Simulation summary

According to r2SCAN, YNiAl (P-62m, no. 189) has a lattice constant a of 6.936 Å, a lattice constant c of 3.894 Å, a density of 5.360 g/cm³, a mean distance to the nearest neighbour of 2.681 Å and a mean distance from Ni to its 6 nearest neighbours of 2.703 Å. Experiment gives YNiAl (P-62m) a = 7.039 Å (single crystal, single-crystal X-ray diffraction). According to r2SCAN, substitutional N on the C site (NC) in Nb2CSn MAX phase (P6_3/mmc, no. 194) (doped with 12.5% nitrogen) has a lattice constant a of 3.271 Å, a lattice constant c of 13.71 Å, a mean distance from the doped site to its 6 nearest neighbours of 2.190 Å and a change in volume per atom of -0.144 %. According to PBE, substitutional F on the O site (FO) (site 3 of 4) in GeSi3O8 (P2/m, no. 10) (1/32 substitution) has a lattice constant a of 4.333 Å, a lattice constant b of 2.761 Å, a lattice constant c of 8.696 Å, a mean distance from the doped site to its 3 nearest neighbours of 1.989 Å and a change in volume per atom of 2.547 %. At the PBE+D3(BJ) level, In3GaSe3S (P3m1, no. 156) (with -1.6% equibiaxial strain parallel to (0001) in the ordered crystal's frame) shows a lattice constant a of 3.863 Å and a lattice constant c of 16.49 Å. According to r2SCAN, substitutional Ga on the Zn site (GaZn) (site 1 of 5) in Zn5SSe2Te2 (Imm2, no. 44) (doped with 20% gallium) has a lattice constant a of 4.413 Å, a lattice constant b of 4.099 Å, a lattice constant c of 27.43 Å, a mean distance from the doped site to its 4 nearest neighbours of 2.475 Å and a change in volume per atom of 2.161 %. At the PBEsol level, Cd2ZnTe3 (C2, no. 5) shows a lattice constant a of 14.14 Å, a lattice constant b of 6.346 Å, a lattice constant c of 8.983 Å, a density of 5.836 g/cm³, a mean distance to the nearest neighbour of 2.704 Å and a β of the conventional cell of 108.1 °. According to PBE+D3(BJ), Ga2TeSe (Cm, no. 8) has a lattice constant a of 16.91 Å, a lattice constant b of 3.954 Å, a lattice constant c of 10.07 Å, a density of 5.270 g/cm³, a mean distance to the nearest neighbour of 2.508 Å and a β of the conventional cell of 103.7 °. According to PBE, GaAlN2 (Pmn2_1, no. 31) has a lattice constant a of 3.171 Å, a lattice constant b of 5.495 Å, a lattice constant c of 5.135 Å, a density of 4.628 g/cm³, a mean distance to the nearest neighbour of 1.915 Å and a shortest distance between two atoms of 1.896 Å. According to r2SCAN, substitutional Sn on the Sb site (SnSb) in Na3SbO4 (P-43n, no. 218) (1/4 substitution) has a lattice constant a of 6.203 Å, a mean distance from the doped site to its 4 nearest neighbours of 1.967 Å and a change in volume per atom of 0.346 %. At the r2SCAN level, substitutional C on the N site (CN) (site 3 of 4) in Hf8N5 (P-4m2, no. 115) (1/10 substitution) shows a lattice constant a of 4.495 Å, a lattice constant c of 9.170 Å, a mean distance from the doped site to its 6 nearest neighbours of 2.235 Å and a change in volume per atom of 0.742 %. At the PBE+D3(BJ) level, Sb2SeTe2 (R3m, no. 160) shows a lattice constant a of 4.195 Å and a lattice constant c of 29.06 Å. At the r2SCAN level, W2MoGe2Si4 (Fmm2, no. 42) shows a lattice constant a of 4.597 Å, a lattice constant b of 13.78 Å and a lattice constant c of 7.934 Å.